DFT results

KrF3 (P21/c) was studied in HISS+SOC (remark: doubtful), where its average electron effective mass equals 5.17 m_e. triclinic C7H6ClNO2 (P-1, no. 2) (pressure: 6 GPa) was studied in DFT-LDA, where its calculated direct gap Eg,dir equals 3.098 eV. Within hybrid DFT (HSE06), orthorhombic V6MnCo (Cmmm, no. 65) (+1.5% (010) biaxial strain, out-of-plane dimension fixed) is found to have a calculated VBM–CBM gap of 0.00 eV. As measured, unstrained MnB (Cmcm) has a saturation moment per atom of 0.77 μB (10 K, vibrating-sample magnetometry). Within HISS, orthorhombic manganese monoboride (Cmcm, no. 63) (biaxial ε∥ = +0.8%, (010) plane) is found to have a magnetic moment per atom of 1.36 μB/atom.